Computed values

Calculations on TiHfRa2O6 [Fm-3m, #225] (start: HSE06, carriers: holes) with G0W0 from HSE06, with spin-orbit coupling where it matters, averaged at 300 K, over all directions yield an avg. mh* at the G0W0 level of 1.37 m_0.
With r2SCAN+rVV10 with independent particles and HSE06's gap, where absorption reaches 1 per μm, we obtain for Na2MgSnS4 [P2/m] (remark: by direct transitions alone, 0.45 eV above the indirect gap) an E(α = 1 μm⁻¹) of 2.08 eV.
Calculations on Ba2NiWO6 [Fm-3m] with r2SCAN+U yield a cell volume per atom of 13.2 Å^3/atom. When it is measured, the volume is 13.12 Å³/atom (diffraction).
With HSE06, we obtain for Ir3RhS6 [R3, #146] a total magnetic moment per atom of 0.00 μB/atom.